Computed values

| Compound | Symmetry | Case | lab value | Theory | Remark | Result |
|---|---|---|---|---|---|---|
| lautite (CuAsS) | Pnma | (001) surface, 10.7 Å film | - | r²SCAN | - | work function 4.95 eV |
| Zr₅AlSn₃ intermetallic | P6₃/mcm | - | volume 21.16 Å³/atom (diffraction) | LDA | - | volume 20.4 Å³ per atom |
| Al6As5P | P31m | - | - | r2SCAN+D3(BJ)-ATM | - | energy of formation -0.62 eV per atom |
| SnCdCu₂Te₂S₂ | Fmm2 | - | - | PET-OMAD-S (machine-learned potential) | - | bulk modulus 58 GPa |
| zirconium copper silicide ZrCuSi₂ | P4/nmm | (100) surface, 3.7 Å film | - | PBEsol | - | mean distance to the nearest neighbour 2.364 Å; distance between the film's outermost nuclei 2.822 Å; shortest distance between two atoms 2.219 Å |
| elemental tin | P6₃/mmc | substitutional P (site 1 of 2), 3.12% P | - | LDA | - | density of states within about 0.4 eV of the Fermi level 0.130 states/eV per atom |
| wurtzite GaN | P63mc | (10-10) surface, 8.3 Å film | electron affinity 4.06 eV ((10-10) face, scanning tunnelling spectroscopy in vacuum) | PBE0@PBE | - | electron affinity 3.34 eV |
| tetragonal tin(II) oxide | - | Cl atom occupying an O lattice site, 1 in 16 | - | PBE+D3(BJ) | - | density of states within about 0.4 eV of the Fermi level 0.072 states/eV per atom |
| vacancy-ordered double perovskite rubidium hexabromostannate(IV) | Fm3̄m | neutral Sn vacancy, 36-atom cell, from the pure elements | - | PBE | doubtful: the cell's symmetry or starting geometry may have kept it from a lower structure | defect formation energy 7.24 eV |
| HfTeSe | P3m1 | - | - | LDA | - | calculated band gap 0.00 eV |
| K2NaCl3 | P-3m1 | (11-20) surface, 4.3 Å film | - | PBE | - | mean distance to the nearest neighbour 2.834 Å; distance between the film's outermost nuclei 2.128 Å; shortest distance between two atoms 2.666 Å |
| cadmium zinc sulfide CdZn₃S₄ | Amm2 | - | Cd0.25Zn0.75S (alloy, P63mc): band gap 3.2 eV (film, optical absorption) | r2SCAN+D3(BJ) | - | calculated band gap 2.38 eV |
| NbMn intermetallic | Cmmm | (010) surface, 11.3 Å film | - | PBE | - | mean distance to the nearest neighbour 2.573 Å; distance between the film's outermost nuclei 9.242 Å; shortest distance between two atoms 2.538 Å |
| cobalt palladium iodide CoPd₅I₂ | I4/mmm | sheet, 1 layer | - | LDA | - | net moment 0.50 μB per atom |
| Si₄C₃Ge | I4̄2m | P atom occupying a C lattice site (site 1 of 2), 1 in 12 | - | PET-OMat-S (machine-learned potential) | - | substitution energy -0.09 eV |
| cadmium zinc oxide CdZnO₂ | P3m1 | - | - | PBEsol | - | lattice constant a 3.379 Å; lattice constant c 5.637 Å; density 6.249 g/cm³; mean distance to the nearest neighbour 2.018 Å; mean distance from Cd to its 4 nearest neighbours 2.170 Å |
| CoAl₃ intermetallic | P4/mmm | (110) surface, 3.9 Å film | - | PBE | - | mean distance to the nearest neighbour 2.535 Å; distance between the film's outermost nuclei 2.070 Å; shortest distance between two atoms 2.453 Å |
| Zn2SiO4 | Pbam | (010) surface, 14.0 Å film | - | rigid-ion Morse (force field) | - | surface energy 1.62 J/m² |
| PtNiGa₂ intermetallic | P4/mmm | - | - | LDA | - | density of states within about 0.2 eV of the Fermi level 0.445 states/eV per atom; mean Fermi velocity 6.310 10⁵ m/s |
| tiemannite (mercury(II) selenide) | - | neutral Se vacancy, 32-atom cell | - | PBEsol | - | mean outward shift of the defect site's first shell of neighbours -0.077 Å; largest shift of a host atom 0.831 Å |
| tungsten molybdenum selenide WMoSe₄ | C2/m | vanadium atom occupying a Mo lattice site, 1 in 4 | - | PBE | doubtful: the moment doesn't fit the electron count, so bands are partly filled on this k-mesh | net spin moment of the cell 0.656 μB; largest spin moment on one atom 0.391 μB |
| SnPbSeS₂ | - | sheet | - | LDA | doubtful: it includes the strain energy of another functional's geometry | energy of mixing from PbSnSe3 and PbSnS3 as such sheets 6.424 meV/atom |
| NaLiIn2Te4 | I422 | - | - | PBEsol | - | volume 29.1 Å³ per atom |
| Na₅Cl₄Br | C2/m | - | - | r2SCAN+rVV10 | - | calculated widest gap near the Fermi level 5.030 eV; calculated gap between filled and empty levels 5.030 eV |
| cadmium mercury zinc selenide Cd₂HgZnSe₄ | P1 | Ag atom occupying a Hg lattice site, 1 in 4 | - | PBE | - | lattice constant a 4.267 Å; lattice constant b 7.453 Å; lattice constant c 7.470 Å; mean distance from the doped site to its 4 nearest neighbours 2.653 Å; change in volume per atom -0.884 % |
| Zn₂SSe | R3m | As atom occupying a S lattice site, 1 in 7 | - | PBEsol | - | lattice constant a 3.910 Å; lattice constant c 19.03 Å; mean distance from the doped site to its 4 nearest neighbours 2.397 Å; change in volume per atom 1.033 % |
| disilicon dinitride oxide | Cmc2₁ | S atom occupying a N lattice site, 1 in 12 | - | PBE | - | net spin moment of the cell 1 μB; largest spin moment on one atom 0.110 μB |
| Pb3Sn | P63/mmc | (0001) surface, 14.1 Å film | - | PBEsol | - | mean distance to the nearest neighbour 3.282 Å; distance between the film's outermost nuclei 10.97 Å; shortest distance between two atoms 3.241 Å |
| tin silicide SnSi | R3m | - | - | PET-OMat-S (machine-learned potential) | - | volume 27.7 Å³ per atom |
| Al₄GaAs₄Sb | R3m | neutral Ga antisite on the Al site (site 3 of 4), 40-atom cell, from the pure elements | - | r2SCAN+D3(BJ) | - | defect formation energy 0.34 eV |
| magnesium zinc oxide MgZn₇O₈ | Fm3̄m | - | - | rigid-ion Morse (force field) | - | energy of mixing from ZnO and MgO in the Fm-3m structure 0.92 meV/atom |
| BPC2 | P2221 | - | - | PBEsol | doubtful | mean electronic relative permittivity 8.588 |